compound & space group & case & theory & remark & result & measured \\
\hline
Bi1 Cu3 S4 & I-42m & - & r2SCAN+SOC & - & cell volume per atom 20.2 Å³/atom & - \\
Ga1 In2 N3 & P-3m1 & - & PET-OMat-S+D3(BJ) (machine-learned potential) & - & cell volume per atom 11.7 Å³/atom & - \\
As1 Mo1 & P-6m2 & ε_[0001] = -2%, uniaxial & SevenNet-0 (machine-learned potential) & - & strain-induced change in total energy 3.464 meV/atom; uniaxial stress (tension positive) -3.470 GPa & - \\
Pt1 Te5 & Cmmm & external pressure of 1.5 GPa & r2SCAN+rVV10 & - & cell volume per atom 28.5 Å³/atom & - \\
Sc2InAlN4 & C2/m & -2.4% uniaxial strain along [100] & r²SCAN & without LO-TO splitting & maximum zone-center phonon frequency (no LO-TO splitting) 676 cm^-1 & - \\
Cr8 Ga1 Mg1 & P-1 & - & PBEsol & - & cell volume per atom 11.9 Å³/atom & - \\
La4AlGa3 & Cm & -1% biaxial strain in the (001) plane & r²SCAN & - & DOS near E_F (about ±0.2 eV) 0.744 states/eV per atom; strain-induced change in total energy 1.505 meV/atom; direction-averaged in-plane stress σ_ip (positive for tension) -0.853 GPa & - \\
Ir1 Sc1 Sn1 & F-43m & - & MACE-MPA-0 (machine-learned potential) & - & polycrystalline longitudinal elastic wave velocity v_l 3.839 km s⁻¹; transverse sound velocity v_t of the polycrystalline aggregate 1.770 km s⁻¹; elastic-constant Debye temperature T_D 213.7 K & - \\
Ge8 Pb3 Si1 & P1 & - & LDA & - & DOS near E_F (about ±0.4 eV) 0.124 states/eV per atom & - \\
Ag1 Mg1 Ru1 Si1 & F-43m & - & AM05 & - & DOS near E_F (about ±0.2 eV) 0.487 states/eV per atom; average Fermi velocity 6.053 10⁵ m/s & - \\
δ-WN & - & - & PET-OMat-S (machine-learned potential) & - & cell volume per atom 10.4 Å³/atom & volume 10.23 Å³/atom (diffraction) \\
Br1 Cl1 Hf1 S2 & P1 & - & r2SCAN+D3(BJ) & - & calculated bandgap energy 1.95 eV & - \\